Calculated properties

formula & symmetry & theory & remark & result & measured \\
\hline
ClCrLi2S2 & R-3m & DFT (r2SCAN) & - & maximum atomic magnetic moment μ_max 2.79 Bohr magnetons; saturation magnetisation μ_0M_s 0.36 T; energy gain of the FM state over the most stable alternative spin configuration 0.0 meV per magnetic atom & - \\
F6GaMgNa2 & R-3 & r²SCAN+U & - & maximum atomic magnetic moment μ_max 0.26 Bohr magnetons; saturation magnetisation μ_0M_s 0.00 T; energy gain of the FM state over the most stable alternative spin configuration -36 meV per magnetic atom & - \\
AlCs4Ni3O8 & P-4 & DFT (r2SCAN) & - & maximum atomic magnetic moment μ_max 1.77 Bohr magnetons; saturation magnetisation μ_0M_s 0.00 T; energy gain of the FM state over the most stable alternative spin configuration -240 meV per magnetic atom & - \\
Al3CoLa & I4mm & DFT (r2SCAN) & - & maximum atomic magnetic moment μ_max 1.23 Bohr magnetons; saturation magnetisation μ_0M_s 0.00 T; spin polarization ratio at the Fermi energy (absolute value) 0.0 %; energy gain of the FM state over the most stable alternative spin configuration -12 meV per magnetic atom & - \\
MnSb3Zr5 & P-62m & DFT (r2SCAN) & - & maximum atomic magnetic moment μ_max 3.39 Bohr magnetons; saturation magnetisation μ_0M_s 0.00 T; spin polarization ratio at the Fermi energy (absolute value) 0.0 %; energy gain of the FM state over the most stable alternative spin configuration -17 meV per magnetic atom & - \\
Cr2NaO5 & C2/c & r²SCAN+U & - & maximum atomic magnetic moment μ_max 2.07 Bohr magnetons; saturation magnetisation μ_0M_s 0.38 T; spin polarization ratio at the Fermi energy (absolute value) 100 %; energy gain of the FM state over the most stable alternative spin configuration 12 meV per magnetic atom & - \\
BaCuLaO5Tl & P4mm & DFT (r2SCAN) & - & maximum atomic magnetic moment μ_max 0.49 Bohr magnetons; saturation magnetisation μ_0M_s 0.00 T; energy gain of the FM state over the most stable alternative spin configuration -73 meV per magnetic atom & - \\
FeNdO4Sr & Cmcm & r²SCAN+U & 4f moments left out & maximum atomic magnetic moment μ_max 3.84 Bohr magnetons; saturation magnetisation μ_0M_s 0.00 T; energy gain of the FM state over the most stable alternative spin configuration -235 meV per magnetic atom & - \\
Sr4Fe3ZrO12 & R-3 & r²SCAN+U & - & maximum atomic magnetic moment μ_max 3.36 Bohr magnetons; saturation magnetisation μ_0M_s 0.58 T; energy gain of the FM state over the most stable alternative spin configuration 23 meV per magnetic atom & - \\
PaPtSn & P-62m & DFT (r2SCAN) & - & maximum atomic magnetic moment μ_max 0.88 Bohr magnetons; saturation magnetisation μ_0M_s 0.20 T; spin polarization ratio at the Fermi energy (absolute value) 35 %; energy gain of the FM state over the most stable alternative spin configuration 7.7 meV per magnetic atom & - \\
wakefieldite (CeO4V) & - & r²SCAN+U & the magnetic order is undecided & maximum atomic magnetic moment μ_max 0.93 Bohr magnetons; saturation magnetisation μ_0M_s 0.13 T; energy gain of the FM state over the most stable alternative spin configuration 0.0 meV per magnetic atom & - \\
MnNiO6Y2 & P21/c & DFT (r2SCAN) & - & maximum atomic magnetic moment μ_max 2.60 Bohr magnetons; saturation magnetisation μ_0M_s 0.54 T & ordered moment = 3.12 μB (for Mn, 10 K, neutron powder diffraction), saturation moment per atom = 0.485 μB (polycrystal, magnetisation at 5 K and 5 T) \\
Gd4HN3O2 & R3m & DFT (r2SCAN) & - & maximum atomic magnetic moment μ_max 6.90 Bohr magnetons; saturation magnetisation μ_0M_s 0.00 T; energy gain of the FM state over the most stable alternative spin configuration -3 meV per magnetic atom & - \\
MgTi2Tl & P4/mmm & DFT (r2SCAN) & - & maximum atomic magnetic moment μ_max 1.08 Bohr magnetons; saturation magnetisation μ_0M_s 0.00 T; spin polarization ratio at the Fermi energy (absolute value) 0.0 %; energy gain of the FM state over the most stable alternative spin configuration -30 meV per magnetic atom & - \\
NaLaBiFeO6 & P21 & r²SCAN+U & - & maximum atomic magnetic moment μ_max 3.90 Bohr magnetons; saturation magnetisation μ_0M_s 0.00 T; energy gain of the FM state over the most stable alternative spin configuration -46.9 meV per magnetic atom & - \\
B4HfMn & Pbam & DFT (r2SCAN) & - & maximum atomic magnetic moment μ_max 1.67 Bohr magnetons; saturation magnetisation μ_0M_s 0.00 T; spin polarization ratio at the Fermi energy (absolute value) 0.0 %; energy gain of the FM state over the most stable alternative spin configuration -11 meV per magnetic atom & - \\
K3Ti2V2F13 & I4/mmm & r²SCAN+U & - & maximum atomic magnetic moment μ_max 2.23 Bohr magnetons; saturation magnetisation μ_0M_s 0.00 T; energy gain of the FM state over the most stable alternative spin configuration -23 meV per magnetic atom & - \\
Ga2Mn6Sn4Tm & P6/mmm & DFT (r2SCAN) & 4f moments left out & maximum atomic magnetic moment μ_max 3.55 Bohr magnetons; saturation magnetisation μ_0M_s 0.00 T; spin polarization ratio at the Fermi energy (absolute value) 0.0 %; energy gain of the FM state over the most stable alternative spin configuration -4 meV per magnetic atom & - \\
ILa4MgMn4 & P4/m & DFT-PBE & - & maximum atomic magnetic moment μ_max 3.19 Bohr magnetons; saturation magnetisation μ_0M_s 0.51 T; spin polarization ratio at the Fermi energy (absolute value) 44 %; energy gain of the FM state over the most stable alternative spin configuration 37 meV per magnetic atom & - \\
Ga4MnO8 & C2/m & r²SCAN+U & the magnetic order is undecided & maximum atomic magnetic moment μ_max 2.61 Bohr magnetons; saturation magnetisation μ_0M_s 0.25 T; energy gain of the FM state over the most stable alternative spin configuration 0.0 meV per magnetic atom & - \\
ClO4PU & Cmcm & r²SCAN+U & the magnetic order is undecided & maximum atomic magnetic moment μ_max 1.68 Bohr magnetons; saturation magnetisation μ_0M_s 0.21 T; energy gain of the FM state over the most stable alternative spin configuration 0.0 meV per magnetic atom & - \\
CmCuPO & P4/nmm & DFT (r2SCAN) & - & maximum atomic magnetic moment μ_max 6.29 Bohr magnetons; saturation magnetisation μ_0M_s 0.00 T; spin polarization ratio at the Fermi energy (absolute value) 0.0 %; energy gain of the FM state over the most stable alternative spin configuration -28 meV per magnetic atom & - \\
I3Nb & C2/m & r²SCAN+rVV10 & - & maximum atomic magnetic moment μ_max 1.14 Bohr magnetons; saturation magnetisation μ_0M_s 0.00 T; energy gain of the FM state over the most stable alternative spin configuration -46 meV per magnetic atom & - \\
AgMnO2 & C2/m & r²SCAN+U & - & maximum atomic magnetic moment μ_max 3.35 Bohr magnetons; saturation magnetisation μ_0M_s 0.00 T; energy gain of the FM state over the most stable alternative spin configuration -31 meV per magnetic atom & - \\
B4EuOs4 & P42/n & DFT-PBE & - & maximum atomic magnetic moment μ_max 6.50 Bohr magnetons; saturation magnetisation μ_0M_s 0.00 T; spin polarization ratio at the Fermi energy (absolute value) 0.0 %; energy gain of the FM state over the most stable alternative spin configuration 0.0 meV per magnetic atom & - \\
CoAlF6 & P-1 & r²SCAN+U & - & maximum atomic magnetic moment μ_max 3.19 Bohr magnetons; saturation magnetisation μ_0M_s 0.00 T; energy gain of the FM state over the most stable alternative spin configuration -3 meV per magnetic atom & - \\
CeCs2I6Na & Fm-3m & r²SCAN+rVV10 & the magnetic order is undecided & maximum atomic magnetic moment μ_max 1.03 Bohr magnetons; saturation magnetisation μ_0M_s 0.03 T; energy gain of the FM state over the most stable alternative spin configuration 0.0 meV per magnetic atom & - \\
InLaMn & Imma & DFT (r2SCAN) & - & maximum atomic magnetic moment μ_max 4.25 Bohr magnetons; saturation magnetisation μ_0M_s 0.00 T; spin polarization ratio at the Fermi energy (absolute value) 0.0 %; energy gain of the FM state over the most stable alternative spin configuration -46 meV per magnetic atom & - \\
Na2MnSnSe4 & I-4 & DFT (r2SCAN) & - & maximum atomic magnetic moment μ_max 4.27 Bohr magnetons; saturation magnetisation μ_0M_s 0.00 T; energy gain of the FM state over the most stable alternative spin configuration -8 meV per magnetic atom & - \\
Ag5MnO2 & R-3m & DFT (r2SCAN) & - & maximum atomic magnetic moment μ_max 2.92 Bohr magnetons; saturation magnetisation μ_0M_s 0.00 T; spin polarization ratio at the Fermi energy (absolute value) 0.0 %; energy gain of the FM state over the most stable alternative spin configuration -43 meV per magnetic atom & - \\
CeLuNp2O6 & R3 & DFT (r2SCAN) & - & maximum atomic magnetic moment μ_max 3.29 Bohr magnetons; saturation magnetisation μ_0M_s 0.00 T; energy gain of the FM state over the most stable alternative spin configuration -9 meV per magnetic atom & - \\
Ag2O4Pr & I41/a & DFT-PBE & 4f moments left out & maximum atomic magnetic moment μ_max 0.14 Bohr magnetons; saturation magnetisation μ_0M_s 0.08 T; spin polarization ratio at the Fermi energy (absolute value) 19 %; energy gain of the FM state over the most stable alternative spin configuration 5 meV per magnetic atom & - \\